When PrNi5 (P6/mmm) is measured, the volume is 14.17 Å³/atom (diffraction). PrNi5 (P6/mmm, #191) was studied in HSEsol, where its volume equals 14 Å³ per atom. SiS2-type BeBr2 was studied in DFT-HSE06, where its computed band gap equals 6.4 eV. Measurements on Gd3Ga5O12 (Ia-3d) find a longitudinal speed of sound of 6.4 km/s (garnet, single crystal, 293 K, Hill average of single-crystal constants, adiabatic, ultrasonic pulse), a transverse speed of sound of 3.528 km/s (garnet, single crystal, 293 K, Hill average of single-crystal constants, adiabatic, ultrasonic pulse) and a Debye temperature of 512 K (garnet, single crystal, from elastic constants, from measured elastic constants, Brillouin scattering). Within vdW-DF-cx, Gd3Ga5O12 garnet is found to have a longitudinal speed of sound of 6.20 km/s, a transverse speed of sound of 3.36 km/s and a Debye temperature of 489 K. When YPtSb (F-43m) is measured, the band gap is 0.16 eV (high-temperature resistivity). YPtSb (F-43m) (on the r2SCAN structure) was studied in CAM-B3LYP, where its computed least direct gap equals 2.88 eV. In the lab, NdB4 (P4/mbm) shows a = 7.219, c = 4.102 Å (tetragonal). Within BLYP, NdB4 (P4/mbm, #127) is found to have a lattice constant a of 7.294 Å and a lattice constant c of 4.169 Å. Experiment gives ZnTe (F-43m) a band gap of 2.25 eV (cubic, 300 K). ZnTe (at the r2SCAN+rVV10 geometry) was studied in HSE06 with spin-orbit coupling, where its computed band gap equals 2.0 eV. Within G0W0@HSE06, K2Hg3Sn2S8 (Aea2) (on the r2SCAN+rVV10 structure) is found to have a computed least direct gap of 3.47 eV. In the lab, Ga2O3 (C2/m) shows a band gap of 4.8 eV (approximate). beta-Ga2O3 (C2/m) (on the r2SCAN structure) was studied in an optimally tuned hybrid with spin-orbit coupling, where its computed band gap equals 5.1 eV.